Calculated properties

Within PBEsol, the titanium indium nitride Ti6In2N (space group Fm-3m) (remark: without LO-TO splitting) is found to have a highest-frequency Γ mode without LO–TO splitting of 524 1/cm.

Within PET-OMat-S (machine-learned potential), the Sr-Ir-Au compound Sr2Ir3Au (space group R-3m) (remark: without LO-TO splitting) is found to have a highest-frequency Γ mode without LO–TO splitting of 178 1/cm.

the niobium ruthenium germanide NbRuGe (space group P-6m2) was studied in PET-OMAD-S (machine-learned potential) (remark: without LO-TO splitting), where its highest-frequency Γ mode without LO–TO splitting equals 265 1/cm.

Within MACE-MPA-0 (machine-learned potential), the Mn-Pb compound MnPb4 (space group Im-3m) (remark: without LO-TO splitting) is found to have a highest-frequency Γ mode without LO–TO splitting of 119 1/cm.

Within PBEsol, NaAlO2 (sodium aluminate) (space group I-42d) (remark: without LO-TO splitting) is found to have a highest-frequency Γ mode without LO–TO splitting of 797 1/cm.

Within LDA, S4Se2Sn2Zr (space group Cm) (remark: without LO-TO splitting) is found to have a highest-frequency Γ mode without LO–TO splitting of 332 1/cm.

CuAl2-type NiTa2 (space group I4/mcm) was studied in PBEsol (remark: without LO-TO splitting), where its highest-frequency Γ mode without LO–TO splitting equals 346 1/cm.

delta′-Ti2N (space group I41/amd) (-2% biaxial strain in the (100) plane) was studied in PET-OMAD-S (machine-learned potential) (remark: without LO-TO splitting), where its highest-frequency Γ mode without LO–TO splitting equals 707 1/cm.

CaCu2SiS4 (space group I-42m) was studied in LDA (remark: without LO-TO splitting), where its highest-frequency Γ mode without LO–TO splitting equals 528 1/cm.

Cd3HgSe3Te (space group P3m1) was studied in r2SCAN (remark: without LO-TO splitting), where its highest-frequency Γ mode without LO–TO splitting equals 185 1/cm.

the strontium calcium silicide SrCa2Si (space group P4/mmm) was studied in PBEsol (remark: without LO-TO splitting), where its highest-frequency Γ mode without LO–TO splitting equals 214 1/cm.

zircon lutetium orthovanadate was studied in r2SCAN (remark: without LO-TO splitting), where its highest-frequency Γ mode without LO–TO splitting equals 922 1/cm. As measured, it has a highest zone-centre phonon of 900 cm⁻¹ (single crystal, polarized micro-Raman spectroscopy).

GeP4SiZn2 (space group I-4) was studied in PBEsol (remark: without LO-TO splitting), where its highest-frequency Γ mode without LO–TO splitting equals 468 1/cm.

the iron germanide Fe5Ge (space group P-3m1) was studied in HSE06 (remark: without LO-TO splitting), where its highest-frequency Γ mode without LO–TO splitting equals 307 1/cm.

Within PBEsol, the La-Cu-Ni compound La6Cu3Ni (space group Amm2) (+1% [010] uniaxial strain, lateral dimensions fixed) (remark: without LO-TO splitting) is found to have a highest-frequency Γ mode without LO–TO splitting of 126 1/cm.

Within HSE06, NiZrO3 (space group R-3) (+1% biaxial strain in the (10-10) plane) (remark: without LO-TO splitting) is found to have a highest-frequency Γ mode without LO–TO splitting of 667 1/cm.